crystal & symmetry & system & experimental value & method & computed energy band gap [eV] \\
\hline
Mg3V2O8 & Cmce & - & optical gap 3.85 eV (fundamental absorption boundary, optical absorption) & HSE06 & 5.0 \\
Ni3Al & I4/mmm & - & Ni3Al (phase not stated): band gap 0 eV (metallic, no gap) & OFR2 & 0.0 \\
MgCdSSe & P3m1 & (0001) in-plane biaxial strain of -1.5% & - & GLLB-SC & 2.8 \\
K2AgCuTe2 & P-6m2 & - & - & HSE06 & 1.4 \\
Rb2PdF5 & P4/mmm & - & - & HSE12s & 0.0 \\
Mg2ScTaO6 & R3 & +1.5% biaxial strain in the (0001) plane, other dimensions held & - & HSE06 & 6.1 \\
RhAsSe & P213 & fixed RhAsTe cell & - & HSE06 & 1.2 \\
LiO8 & C2 & -2.4% biaxial strain in the (001) plane & - & AM05 & 0.0 \\
TiPd2 & I4/mmm & -2% uniaxial strain along [001] & - & PBEsol & 0.0 \\
Rb2ZnO2 & Ibam & fixed K2ZnO2 cell & - & DD-RSH-CAM & 6.1 \\
BaSrMo2O8 & Pm & - & BaSrMo2O8 (alloy, I41/a): band gap 4.71 eV (nanostructure, UV-visible absorption) & r2SCAN & 4.3 \\
ordered In0.2Ga0.8Sb & R3m & (0001)-plane biaxial strain: +2.4%, cell clamped out of plane & - & HSE06 & 0.2 \\
Ti5CuAl4 & P4/mmm & - & - & SCAN & 0.0 \\
Rh4GaAlSn2 & Pmmm & - & - & r2SCAN & 0.0 \\
ZnHgSn2As4 & I-4 & - & - & HISS & 0.5 \\
cubic K2LiAlH6 & - & (001) in-plane biaxial strain of +0.8% & - & r2SCAN & 3.0 \\
SnGe & P-3m1 & at 4 GPa & - & optB88-vdW & 0.0 \\
ZrPdZnIn & Imm2 & - & - & HSEsol & 0.0 \\
Ga4AlP4As & Imm2 & +1.6% biaxial strain in the (010) plane, other dimensions held & - & PBEsol & 1.2 \\
YLuInF7 & Amm2 & fixed LuScInF7 cell & - & r2SCAN+rVV10 & 3.8 \\
Sc3Ir2Sn & P4/mmm & - & - & HSE06 & 0.0 \\
Ruddlesden-Popper Ba2SnO4 & I4/mmm & - & - & mBEEF & 3.4 \\
Al5P2AsSb2 & R3m & -2% biaxial strain in the (0001) plane & - & MGGAC & 0.8 \\
YZrC2 & P4/mmm & fixed YZrN2 cell & - & HISS & 0.0 \\
Pb2SiGeC2 & P3m1 & - & - & PBEsol & 0.0 \\
TiZn2Sb & I-4m2 & - & - & PBEsol & 0.0 \\
SrCuSeF & P4/nmm & -2% uniaxial strain along [110] & SrCuSeF (P4/nmm): optical gap 2.8 eV (at an unstated temperature, by optical transmission, on a film) & HSE06 & 2.4 \\
AgIn2 & Fm-3m & - & AgIn2 (C16, I4/mcm): band gap 0 eV (a metal, no gap) & HISS & 0.0 \\
GaCl & C2/m & - & - & r2SCAN+D3(BJ) & 0.8 \\
InAlSTe & Pm & (001) in-plane biaxial strain of +0.5% & - & WC & 0.8 \\
Nb2W2CN3 & P3m1 & - & - & LDA (VWN) & 0.0 \\
Y4Au3Cd & P4/mmm & - & - & vdW-DF2 & 0.0 \\